HSE06 gives Cd2ZnSe3 (space group #44) a theoretical band gap of 1.71 eV. Experimentally, Cd2ZnSe3 (alloy, P63mc) has a band gap of 1.99 eV (295 K, photoluminescence).

HSE06+D3 predicts that CdInAsS (space group R3m) has a theoretical band gap of 1.00 eV.

r2SCAN gives Cu4Si (space group #87) a theoretical band gap of 0.00 eV.

r2SCAN predicts that NaSrBi (space group P-62m) has a theoretical band gap of 0.79 eV.